First-principles data

Al2GaInO6 in R3m
functional: DFT-r2SCAN
remark: doubtful
orientationally averaged effective hole mass (harmonic average): 1.740 m_0

YVO4 in I41/amd
functional: r²SCAN+D3(BJ)
V/N: 13.2 A^3/atom
experiment: volume = 13.28 Å³/atom (diffraction)

LaPtNiSn in No. 160
functional: HISS+SOC
density of states within about 0.2 eV of the Fermi energy: 0.466 states/eV per atom
avg. Fermi velocity v$_{F}$: 5.941 10⁵ m/s

ScNiCoIn in No. 216
functional: DFT-r2SCAN
V/N: 15.2 A^3/atom

La2PdCuGe2 in P-6m2, on the lattice of La2NiCuGe2
functional: DFT-PBEsol
density of states within about 0.2 eV of the Fermi energy: 0.450 states/eV per atom
direction-averaged ω$_{p}$: 2.954 eV
in-plane Drude plasma frequency: 3.565 eV
Drude ħω_p (c-axis component): 0.865 eV
product of resistivity and electron mean free path, averaged over directions: 27.36 10⁻¹⁶ Ω m²
ρλ perpendicular to the c-axis: 18.83 10⁻¹⁶ Ω m²

Ta2GeB in P63/mmc
functional: DFT-PBEsol
V/N: 14.5 A^3/atom

NiSbAs in No. 14
functional: DFT-r2SCAN
mean bond length between the Ni site and its 7 nearest neighbours: 2.621 Å

K$_{3}$Au$_{2}$I in No. 123
functional: SevenNet-0 (machine-learned potential)
remark: without LO-TO splitting
ω$_{max}$(Γ): 123 cm⁻¹

ordered Sn$_{0.8}$Ge$_{0.2}$S in No. 166
functional: DFT-r2SCAN
G$_{VRH}$: 35.98 GPa
polycrystalline Young's modulus (Hill): 89.99 GPa
elastic modulus C$_{11}$: 104.5 GPa
elastic modulus C$_{12}$: 29.40 GPa
elastic modulus C$_{13}$: 45.17 GPa
elastic modulus C$_{33}$: 92.56 GPa

Pb$_{6}$SSe$_{4}$Te in No. 156
functional: PET-OMat-S (machine-learned potential)
lowest q = 0 optical phonon frequency ν$_{opt}$ (minus sign if imaginary): 14.37 cm⁻¹

MoNAs in No. 12
functional: DFT-r2SCAN
V/N: 13.9 A^3/atom

VTaP$_{2}$ in No. 164
functional: r²SCAN-L
calculated energy band gap: 0.00 eV

InGeCrF$_{6}$ in No. 143, +0.75% [11-20] uniaxial strain
functional: r²SCAN+rVV10
V/N: 15.9 A^3/atom

magnesium germanium nitride in No. 160
functional: SCAN0
calculated energy band gap: 2.39 eV
experiment: MgGeN2 (Pna21): band gap = 4.28 eV (film, optical transmittance)

ZrNb$_{2}$N in No. 129
functional: LAK
calculated energy band gap: 0.00 eV

ScZrV$_{2}$Sb$_{2}$ in No. 107
functional: HSE12s
density of states within about 0.2 eV of the Fermi energy: 0.424 states/eV per atom

Cd$_{3}$Mn$_{2}$SeTe$_{4}$ in No. 119
functional: PBEsol+DMFT
remark: not the ground state
largest paramagnetic-state d-shell local moment at long times: 4.824 μ_B
maximum short-time (τ = 0) d-shell moment: 4.842 μ_B

Ni2AlGe in P4/mmm
functional: DFT-PBEsol
density of states within about 0.4 eV of the Fermi energy: 0.358 states/eV per atom
highest Γ-point phonon frequency of the simulation cell: 325.2 cm⁻¹

C15 TiCo$_{2}$ in No. 227, under biaxial strain of +1% in the (110) plane
functional: DFT-HSE06
remark: without LO-TO splitting
ω$_{max}$(Γ): 382 cm⁻¹

Ti$_{3}$W in No. 71
functional: DFT-r2SCAN
theoretical density: 8.129 g cm⁻³
mean nearest-neighbor separation: 2.660 Å
unit-cell parameter a: 3.213 Å
unit cell dimension b: 4.557 Å
c lattice constant: 9.138 Å
mean bond length between the Ti site and its 14 nearest neighbours: 2.986 Å

LuRhAu$_{2}$ in No. 123
functional: DFT-r2SCAN
density of states within about 0.2 eV of the Fermi energy: 0.135 states/eV per atom

nitrate of potash in No. 160, under biaxial strain of +0.5% in the (10-10) plane
functional: DFT-PBEsol
V/N: 15.4 A^3/atom
experiment: unstrained KNO3 (R3m): volume = 15.04 Å³/atom (123 K, diffraction)

NaLiGeF$_{6}$ in No. 149
functional: r²SCAN+D3(BJ)-ATM
V/N: 11.6 A^3/atom

MgHgZnTe$_{3}$ in No. 3
functional: DFT (LDA)
V/N: 28.0 A^3/atom